How well do first-principles methods describe Ag2(NO3)Cl (Pnma)?

Volume
- calculated, r2SCAN+rVV10: 14.39 Å³/atom
- calculated, r2SCAN: 14.9 Å³/atom
- experiment: 15.18 Å³/atom (diffraction)